Computed values

At the WC level, intermetallic MnPt2Ni3 in Pmmm, orthorhombic (at 4 GPa) shows a net moment of 0.96 μB/atom.
According to MACE-MPA-0 (machine-learned potential), Ca4ZnO5 (calcium zinc oxide) in I4, tetragonal has an elastic constant C44 of 68.15 GPa, a Poisson's ratio (Hill average) of 0.248, a longitudinal speed of sound in a polycrystal of 6.964 km/s, a transverse speed of sound in a polycrystal of 4.032 km/s and an elastic Debye temperature of 561.0 K.
According to HISS, intermetallic AgCuCd4 in C2/m, monoclinic has a calculated band gap of 0.00 eV.
According to HSE, Al2TeSe2 in P1, triclinic has a density of 4.054 g/cm³, a mean distance to the nearest neighbour of 2.411 Å, a lattice constant a of 6.906 Å, a lattice constant b of 6.931 Å, a lattice constant c of 6.950 Å and a mean distance from the Al site to its 4 nearest neighbours of 2.492 Å.
In experiments on CO2 (solid, Pa-3) at ambient pressure, the density is 1.568 g/cm³ (solid). According to HSE06+D3, CO2-III in Cmce (at 0.5 GPa) has a lattice constant a of 5.462 Å, a lattice constant c of 6.468 Å, a density of 1.695 g/cm³, a mean distance to the nearest neighbour of 1.162 Å, a shortest distance from O to its first shell of neighbours of 1.162 Å and a longest distance from O to its first shell of neighbours of 1.162 Å.
At the r²SCAN level, NbRu3O8 (niobium ruthenium oxide) in C2/m, monoclinic (+1% biaxial strain in the (001) plane) shows a density of states within about 0.4 eV of the Fermi level of 0.644 states/eV per atom, an energy relative to the unstrained cell of 1.547 meV/atom and a mean in-plane stress, positive in tension of 2.464 GPa.
According to SevenNet-0 (machine-learned potential), Fe5Ga2Si (iron gallium silicide) in I4/mmm, tetragonal has a bulk modulus of 164 GPa.
According to r²SCAN, intermetallic Y2Pt4ZnGa3 in P-4m2, tetragonal (remark: doubtful: two programs disagree under PBEsol) has a refractive index at 193 nm of 1.460.
In the lab, C5H5Br2N (Pca21) at ambient pressure shows a volume of 13.58 Å³/atom (297 K, diffraction). According to optB86b-vdW, C5H5Br2N in Pca21, orthorhombic (at 6 GPa) has a volume of 10.3 Å³/atom.
At the HSE level, langasite-type La3Ga5SnO14 (-3% biaxial strain in the (0001) plane, other dimensions held) shows a mean distance to the nearest neighbour of 1.902 Å, a shortest distance from Ga to its first shell of neighbours of 1.792 Å and a longest distance from Ga to its first shell of neighbours of 1.847 Å.
At the GGA-PBEsol level, ZrNbN (zirconium niobium nitride) in P4/nmm, tetragonal shows a bulk modulus of 215 GPa.
According to TM, BeAs2 in C2/c (at 16 GPa) has a volume of 16.0 Å³/atom.